Computed values

[DFT-HSE06] LiAgAlInS4 (I-4), +1.5% shear strain between [001] and [100]: calculated energy gap = 3.01 eV
[LAK] tetragonal VMo₂Si₂ (#127), (001) biaxial strain, ε = -1.2%: calculated energy gap = 0.00 eV
[DFT (LDA)] Po3AsP (P2/c), +1.5% biaxial strain in the (100) plane: calculated energy gap = 0.00 eV
[DFT-PBEsol] MnNi2Mg3 (P4/mmm) (remark: not the ground state): calculated energy gap = 0.00 eV
[DFT-PBEsol] trigonal Al₃Fe₂ (#164) (remark: not the ground state): calculated energy gap = 0.00 eV
[DD-RSH-CAM] trigonal AlGa₇TeSe₇ (#156), under uniaxial strain of +1% in the [11̄00] direction: calculated energy gap = 1.69 eV
[GW (G0W0 from HSE06)] trigonal Pb₃SeTe₂ (#164): calculated energy gap = 1.21 eV
[revM06] monoclinic ZnN₃ (#14): calculated energy gap = 3.94 eV
[DFT (LDA)] tetragonal BiZnCaSb (#139), (100) biaxial strain, ε = +0.5%: calculated energy gap = 0.00 eV
[DFT-HSE06] La4InSnGe4 (P4/m): calculated energy gap = 0.00 eV
[DFT-PBEsol] trigonal HgZnSSe (#156), keeping the CdHgSSe lattice: calculated energy gap = 0.00 eV
[vdW-DF-cx] Au4Ag2Bi3 (C2/m), on the lattice of Au4Ag2In3 (remark: doubtful: it relaxed to a cell whose proportions differ from the given one's by over 8%): calculated energy gap = 0.00 eV
[r2SCAN-L] orthorhombic carbon disulfide (#60), at a pressure of 1.5 GPa: calculated energy gap = 2.52 eV
[DFT-HSE06] monoclinic Pt₂La₃CaSi₂ (#6): calculated energy gap = 0.00 eV
[DFT-HSE06] orthorhombic CdSn₂S₃ (#65), ordered, space group Amm2: calculated energy gap = 0.00 eV
[GAM] rhombohedral Ge₅SSe₃Te (#160): calculated energy gap = 0.41 eV
[DFT-HSE06] orthorhombic PtPd₂Y₃Li₃Si₃ (#44): calculated energy gap = 0.87 eV
[DFT-HSE06] orthorhombic cadmium metasilicate (#62): calculated energy gap = 4.39 eV [observed: CdSiO3 (P21/c): band gap 5.1 eV (powder, 10 K, synchrotron UV-VUV luminescence excitation edge)]
[DFT-HSE06] orthorhombic yttrium monocarbide (#63), keeping the YB lattice: calculated energy gap = 0.00 eV
[DFT-HSE06] β-beryllium nitride, (0001) biaxial strain, ε = -1.5%: calculated energy gap = 4.58 eV [observed: Be3N2 (Ia-3): band gap 3.8 eV (film, ellipsometry)]
[DFT-PBEsol] stannite-type copper cadmium tin sulfide, ε = +1% along [100], all other strain components zero: calculated energy gap = 0.00 eV [observed: unstrained Cu2CdSnS4 (tetragonal, I-42m): band gap 1.39 eV]
[HSEsol] triclinic C₈H₉NSe (#2), (001) biaxial strain, ε = +0.75%: calculated energy gap = 2.83 eV
[HSE06+D3(BJ)] triclinic C₁₈H₁₀Cl₂O₂S₂ (#2): calculated energy gap = 2.01 eV [observed: optical gap 2.08 eV (295 K, optical spectroscopy)]
[rev-vdW-DF2] tetragonal ordered AlP₀.₅As₀.₅ (#115): calculated energy gap = 1.28 eV
[DFT-PBEsol] hexagonal FeGe (P6/mmm), +1.6% uniaxial strain along [11-20]: calculated energy gap = 0.00 eV [observed: unstrained FeGe (hexagonal kagome (CoSn type), P6/mmm): band gap 0 eV (metallic, no gap)]
[HSE12s] SrZrO3 (R-3c): calculated energy gap = 5.54 eV
[TASK] monoclinic ordered Sr₀.₅Ca₀.₅O₂ (#12): calculated energy gap = 3.45 eV
[DFT-HSE06] MgSiO3 (Pbca): calculated energy gap = 6.68 eV [observed: band gap 8.8 eV (enstatite, 300 K, normal-incidence specular reflectance)]
[DFT-HSE06] B3 beryllium telluride, under uniaxial strain of -1.2% in the [110] direction: calculated energy gap = 2.54 eV [observed: unstrained BeTe (zincblende, F-43m): band gap 2.7 eV]
[AM05] rhombohedral In₇NAs₃Sb₃ (#160): calculated energy gap = 0.00 eV
[PBEsol+DMFT] hexagonal Ag₂Nb (#191), [0001]–[11̄00] shear strain: +3.38%: calculated energy gap = 0.00 eV
[DFT-r2SCAN] La2Cr3Si (P63/mmc), on the lattice of U2Cr3Si: calculated energy gap = 0.00 eV